Within r2SCAN+rVV10, LiGeON (Pca21, No. 29) is found to have a net magnetization of 0.00 μB per atom. Experimentally, GaTaO4 (P2/c) has a band gap of 4.61 eV (powder, diffuse reflectance). Within G0W0 with spin-orbit coupling, GaTaO4 (Pnc2) is found to have a calculated E_g of 5.50 eV. Within r2SCAN, Ti2PdN (P63/mmc, No. 194) is found to have a V/N of 12.7 Å^3/atom. Zr4Zn2N (Fd-3m, No. 227) was studied in r2SCAN+rVV10, where its net magnetization equals 0.00 μB per atom. Within r2SCAN, a neutral missing Sr atom (VSr) in Sr2Au3Ga2 (Cmcm, No. 63) is found to have a ΔM_tot per vacancy of 0.00 μ_B. Within G₀W₀@r2SCAN, with the vacuum from r2SCAN, the (111) Rb2LiYF6 surface (Fm-3m, No. 225) (remark: about 1.4 eV more on a face of like energy) is found to have a G0W0 ionization potential of 10.19 eV and an electron affinity χ at the G_0W_0 level of -1.38 eV. Within r2SCAN+U, Mn23GeF48 (P1, No. 1) is found to have a V/N of 13.0 Å^3/atom. Within HSE06, brownmillerite Sr2ScGaO5 is found to have a calculated minimum direct band gap of 4.48 eV and a calculated E_g (with SOC) of 4.48 eV. the (010) La2Ni2Au surface (Cmmm, No. 65) was studied in the study of adsorption in HSE06 (starting from r2SCAN's structures), where its adsorption energy E_ads of OH calculated with the HSE06 hybrid functional equals -1.06 eV, its Cl adsorption energy (HSE06) equals -2.12 eV and its HSE06 adsorption energy of Cl relative to that of OH equals -1.059 eV. the (021) La2AlN3 surface (C2/c, No. 15) was studied in r2SCAN, where its surface energy equals 1.27 J/m². Ca4PtGa3 (Amm2) was studied in r2SCAN, where its net magnetization equals 0.00 μB per atom. CuGeAsSe (Pca21) was studied in DD-RSH-CAM with spin-orbit coupling, where its calculated E_g equals 0.80 eV. the (10-10) HoMgNi surface (P-62m, No. 189) (without spin polarization) was studied in r2SCAN, where its surface energy equals 1.24 J/m². the (001) AgAl3As2Te2 surface (P-4m2, No. 115) was studied in r2SCAN+rVV10, where its E_vac − E_VBM equals 4.66 eV. the (10-1) Ti3NiSi3 surface (C2/m, No. 12) (without spin polarization) was studied in r2SCAN, where its vacuum work function equals 3.83 eV. Within r2SCAN, the (103) tetragonal zinc orthotitanate surface is found to have a surface energy of 1.25 J/m².